First-principles data

When a 2D sheet of SnHfO₃ (space group R3̄, No. 148) (2-layer slab) is calculated with r²SCAN+rVV10, the ionization energy is 5.29 eV. When the YSc₂N₃ (110) surface (space group I4/mmm, No. 139) (6.9 Å thick film) is calculated with GGA-PBEsol, the ionization energy is 3.21 eV. Experimentally, TiO2 (P42/mnm) has an ionisation energy of 7.57 eV (single crystal, (001) face, UPS work function plus XPS valence-band edge). When the (001) surface of TiO2 (space group Pnma) (4.5 Å film) is calculated with r²SCAN, the ionization energy is 6.69 eV. When the cubic Ag₂O (111) surface (space group Pn3̄m, No. 224) (10.9 Å thick film) is calculated with LAK, the ionization energy is 5.16 eV. When the Cd₃SeTe₂ (112̄0) surface (space group P3m1, No. 156) (4.6 Å thick film) is calculated with revPBE+D3, the ionization energy is 5.39 eV. When the Cd₂SnO₄ (010) surface (space group Pbam, No. 55) (9.9 Å thick film) is calculated with GGA-PBEsol, the ionization energy is 5.96 eV. When a 2D sheet of ordered InSe₀.₅S₀.₅ is calculated with revTPSS (remark: doubtful), the ionization energy is 6.19 eV. Experiment gives the (111) surface of Cu2O (Pn-3m) an ionisation energy of 5.78 eV ((111) face, 90 K, 6 eV laser photoemission). We ran vdW-DF-C09 on the (111) surface of Cu2O (space group Pn-3m) (7.3 Å film) and found that its ionization energy is 5.06 eV. We ran rSCAN on the (100) surface of monoclinic GaAlO3 (space group C2/m) (17.5 Å film) and found that its ionization energy is 7.26 eV. As measured, GaSe (P-6m2) has an ionisation energy of 5.4 eV (ultraviolet photoemission in ultrahigh vacuum). We ran PBE+D3(BJ) on a 2D sheet of GaSe (space group P6̄m2, No. 187) (3-layer slab) and found that its ionization energy is 5.28 eV. We ran RPBE+D3 on the (100) surface of In2AlAs3 (space group I-4m2) (8.5 Å film) and found that its ionization energy is 4.96 eV. We ran PW91 on the double perovskite Ba₂YNbO₆ (110) surface (6.0 Å thick film) and found that its ionization energy is 4.71 eV. When the ordered Sn₀.₅Si₀.₅O₂ (110) surface (space group C222₁, No. 20) (5.1 Å thick film) is calculated with PW91, the ionization energy is 8.27 eV. When the (11-20) surface of SrBiSbO6 (space group P312) (10.9 Å film) is calculated with PBE+D3(BJ), the ionization energy is 6.97 eV. When the (11-20) surface of Hg2SSe (space group P3m1) (8.5 Å film) is calculated with LAK, the ionization energy is 5.82 eV. When a 2D sheet of ordered In₀.₅Ga₀.₅Se (space group R3m, No. 160) (2-layer slab) is calculated with PBE0@PBE (remark: doubtful), the ionization energy is 6.10 eV. When the Na₂SO₄-V (010) surface (7.1 Å thick film) is calculated with LDA, the ionization energy is 6.69 eV. When the PbSbAsO₆ (112̄0) surface (space group P312, No. 149) (10.4 Å thick film) is calculated with HSE06@PBE, the ionization energy is 8.28 eV. We ran GGA-PBE on a sheet of WMoO6 (space group Pmn21) (2 layers) and found that its ionization energy is 8.84 eV. When the Ga₂NP (112̄0) surface (space group P3m1, No. 156) (7.0 Å thick film) is calculated with r²SCAN, the ionization energy is 5.51 eV. When the (010) surface of Ge5S2Te3 (space group Cm) (8.0 Å film) is calculated with GGA-PBEsol, the ionization energy is 4.81 eV. When a 2D sheet of InTe (space group R3m, No. 160) (2-layer slab) is calculated with r²SCAN, the ionization energy is 5.23 eV. We ran HSE06@PBE on the Ge₃SSeTe (010) surface (space group Cm, No. 8) (6.0 Å thick film) and found that its ionization energy is 5.32 eV. We ran RPBE on the ordered Mg₀.₅Zn₀.₅Se (112̄0) surface (space group R3m, No. 160) (6.1 Å thick film) and found that its ionization energy is 5.72 eV.